Simulation summary

RbClF2 [R-3m] / DFT-HSE06 / theoretical Eg (direct): 5.497 eV
C2GeSi [P-6m2], +0.5% uniaxial strain along [11-20] / rev-vdW-DF2 / total energy per atom referenced to zero strain: 0.466 meV per atom / uniaxial stress (+ tensile, − compressive): 2.065 GPa
L21 Co2MnSn, +1.5% biaxial strain in the (001) plane / PBEsol+SOC / net magnetization: 1.26 μB/atom; vs experimental value: unstrained Co2MnSn (Fm-3m): saturation moment per atom = 1.27 μB (saturation magnetisation)
Cs3Au2I [Immm] / DFT-r2SCAN (remark: without LO-TO splitting) / maximum zone-center phonon frequency (no LO-TO splitting): 84 1/cm
AlIn3S6 [Cm], at 4 GPa / rVV10 / volume per atom: 21.5 A^3/atom
Au4NbV3 [I4/mmm] / DFT-PBEsol (remark: doubtful) / enthalpy of mixing ΔH_mix from the P4/mmm end members NbAu and VAu: 9.469 meV per atom / Hill-averaged Poisson ratio: 0.336 / longitudinal wave velocity of the polycrystalline aggregate: 4.362 km s⁻¹ / transverse acoustic velocity vT in polycrystalline form: 2.166 km s⁻¹ / ΘD (elastic): 289.9 K
IrRhSnZn [F-43m] / r2SCAN-L / volume per atom: 15.4 A^3/atom
Ti7In [Fm-3m] / MS-B86bl / ΔHf: -0.03 eV/atom